Calculated properties

With HSE06 hybrid DFT, we obtain for the (0001) surface of CdO (P63/m) (7.4 Å film) a calculated minimum vertical band gap of 2.389 eV. Experiment gives CdO (Fm-3m) a smallest direct gap of 2.29 eV (polycrystal, optical, degenerate n-type, annealed at 1000 C, Burstein shifted, photocurrent spectroscopy). Calculations on the (010) surface of Ba2SbSnP (P21/m) (4.6 Å film) with HSEsol yield a calculated minimum vertical band gap of 0.826 eV. With HSE06 hybrid DFT, we obtain for a (11-20)-oriented surface of BeCdSSe (P3m1) (slab thickness = 5.7 Å) a calculated minimum vertical band gap of 3.122 eV. With HSE12s+SOC, we obtain for a (11-20)-oriented surface of ordered ZnS<sub>0.75</sub>Te<sub>0.25</sub> (R3m) (slab thickness = 7.8 Å) a calculated minimum vertical band gap of 2.752 eV. With HISS, we obtain for a (110)-oriented surface of O<sub>8</sub>Pd<sub>3</sub>Zn<sub>2</sub> (C2/m) (slab thickness = 10.0 Å) a calculated minimum vertical band gap of 2.564 eV. With HSE06@PBE, we obtain for SrSO3 (P21/m) a calculated minimum vertical band gap of 5.976 eV. Calculations on ordered InTe<sub>0.5</sub>S<sub>0.5</sub> (Pmn2<sub>1</sub>) with DFT (PBEsol) yield a calculated minimum vertical band gap of 1.011 eV. With HSE06 hybrid DFT, we obtain for a (001)-oriented surface of MgSe<sub>2</sub> (C2/m) (slab thickness = 9.7 Å) a calculated minimum vertical band gap of 2.221 eV. Calculations on Mg2Cd3S4Se (R3m) with HSE06 hybrid DFT yield a calculated minimum vertical band gap of 2.119 eV. Calculations on a (010)-oriented surface of Cd<sub>2</sub>HgSeTe<sub>2</sub> (Cmc2<sub>1</sub>) (slab thickness = 3.9 Å) with HSE12 yield a calculated minimum vertical band gap of 2.497 eV. Calculations on CN (Pnnm) with HSE06 hybrid DFT yield a calculated minimum vertical band gap of 6.068 eV. With HSE06 hybrid DFT, we obtain for the (010) surface of InGaPSb (Cm) (4.2 Å film) a calculated minimum vertical band gap of 2.231 eV. With HISS, we obtain for AcClS (F-43m) a calculated minimum vertical band gap of 5.189 eV. Calculations on a (010)-oriented surface of Br<sub>2</sub>O<sub>2</sub>Pb<sub>4</sub>S (C2/m) (slab thickness = 8.1 Å) with r2SCAN+rVV10 yield a calculated minimum vertical band gap of 2.314 eV. Calculations on a free-standing 2D crystal of ε-indium(II) selenide (1 ML) with rev-vdW-DF2 yield a calculated minimum vertical band gap of 1.575 eV. When InSe (P-6m2) is measured, the optical gap is 1.9 eV (film, 2 layers, 300 K, photoluminescence). With HISS, we obtain for a (010)-oriented surface of LuO<sub>6</sub>ScY<sub>2</sub> (P2<sub>1</sub>/c) (slab thickness = 10.9 Å) a calculated minimum vertical band gap of 5.540 eV. With TM, we obtain for BeBr<sub>3</sub>Cs (Cmc2<sub>1</sub>) a calculated minimum vertical band gap of 4.853 eV. With r2SCAN+D3(BJ), we obtain for AsS<sub>4</sub>Y (P-1) a calculated minimum vertical band gap of 1.806 eV. Calculations on a (11-20)-oriented surface of AuBa<sub>2</sub>P (R-3m) (slab thickness = 13.9 Å) with HSE06 hybrid DFT yield a calculated minimum vertical band gap of 1.052 eV. With HSE12, we obtain for the (001) surface of LiInSi2O6 (C2/c) (5.1 Å film) a calculated minimum vertical band gap of 3.476 eV. Calculations on a (100)-oriented surface of Na<sub>2</sub>Se<sub>4</sub>SiZn (I-4) (slab thickness = 6.7 Å) with HISS yield a calculated minimum vertical band gap of 3.716 eV. Calculations on a free-standing 2D crystal of Bi<sub>2</sub>Sb<sub>2</sub>Sc<sub>2</sub>Te<sub>9</sub> (Cm) (2L) with r2SCAN+rVV10 yield a calculated minimum vertical band gap of 1.058 eV. With HSEsol+SOC, we obtain for a (11-20)-oriented surface of Mg<sub>2</sub>Se<sub>4</sub>TeZn<sub>3</sub> (R3m) (slab thickness = 8.2 Å) a calculated minimum vertical band gap of 2.756 eV. With HSE06 hybrid DFT, we obtain for a (100)-oriented surface of MgPbSe<sub>2</sub> (C2/m) (slab thickness = 16.2 Å) a calculated minimum vertical band gap of 1.802 eV.